bromoform (CHBr$_3$) (P6$_3$), at a pressure of 8 GPa by rVV10 → volume per atom 17.8 Å3/atom
ZnNa$_2$GeTe$_4$ (I$\bar{4}$) by HSE06 → volume per atom 34.1 Å3/atom
intermetallic Sc$_2$FeCo$_3$ (R$\bar{3}$m), ε$_{biax}$ = -1.6% in the (0001) plane by PBEsol → volume per atom 12.8 Å3/atom
Hf3Fe2Ni (I4/mmm), I4/mmm order with 67% unlike pairs by PBEsol → volume per atom 15.1 Å3/atom
C$_{10}$H$_{11}$NTe (P$\bar{1}$) by r²SCAN+D3(BJ) → volume per atom 10.4 Å3/atom; vs experimental value: volume 11.24 Å³/atom (294 K, diffraction)
C$_8$H$_7$BrO$_2$ (P$\bar{1}$), ε$_{biax}$ = +1% in the (001) plane by PET-OMAD-S+D3(BJ) (machine-learned potential) → volume per atom 10.1 Å3/atom; vs experimental value: unstrained C8H7BrO2 (P-1): volume 10.70 Å³/atom (173 K, diffraction)
calcium palladium oxide CaPdO$_3$ (P6$_3$mc) by PET-OMAD-S (machine-learned potential) → volume per atom 13.2 Å3/atom
lead tin cadmium telluride Pb$_3$SnCd$_2$Te$_6$ (P3m1) by AM05 → volume per atom 31.4 Å3/atom
ordered GaSe$_{0.25}$S$_{0.75}$ (Pm) by r²SCAN+D3(BJ) → volume per atom 22.3 Å3/atom
SiC (P-4m2), -0.5% biaxial strain in the (001) plane by MEAM (force field) → volume per atom 10.3 Å3/atom; vs experimental value: unstrained SiC (27-layer polytype, R3m): volume 10.34 Å³/atom (diffraction)
C$_4$H$_5$BrClN$_3$ (P$\bar{1}$), at a pressure of 1.5 GPa by r²SCAN+D3(BJ) → volume per atom 10.8 Å3/atom; vs experimental value: C4H5BrClN3 (P-1) at ambient pressure: volume 11.97 Å³/atom (158 K, diffraction)
Zn$_4$Sn$_3$SeTe$_6$ (C2/m) by PBEsol → volume per atom 25.5 Å3/atom
intermetallic YCoIn$_5$ (P4/mmm), +0.8% uniaxial strain parallel to [001] by PBEsol → volume per atom 21.4 Å3/atom
lutetium sulfide LuS$_2$ (P2$_1$/c) by PBEsol → volume per atom 18.4 Å3/atom
intermetallic Ru$_2$CuAl$_6$ (C2/m) by PET-OMAD-S (machine-learned potential) → volume per atom 13.8 Å3/atom
intermetallic FePt$_3$Ni$_{12}$ (P4/mmm), at a pressure of 2 GPa by EAM (force field) → volume per atom 11.2 Å3/atom
intermetallic HfTiAg (I4mm) by r2SCAN → volume per atom 18.7 Å3/atom
ZrNb2Mn (P4/mmm), +1.5% uniaxial strain along [110] by vdW-DF2 → volume per atom 18.5 Å3/atom
cubic calcium metasilicate perovskite by N12 → volume per atom 8.9 Å3/atom; vs experimental value: CaSiO3 (P-1): volume 13.26 Å³/atom (diffraction)
CsRbHgTe (P-43m) by HSE06 → volume per atom 44.0 Å3/atom
C$_2$H$_4$N$_2$S$_2$ (P2$_1$/c) by HSE06+D3 → volume per atom 12.5 Å3/atom
intermetallic DyCuPb (P6$_3$mc) by HSE12 (remark: doubtful: the cell isn't fully relaxed) → volume per atom 22.5 Å3/atom
CuSbTe$_2$ (copper antimony ditelluride) (Amm2) by LDA → volume per atom 24.4 Å3/atom
ordered BaSe$_{0.5}$Te$_{0.5}$ (P4/nmm) by PBEsol+D3(BJ) → volume per atom 42.3 Å3/atom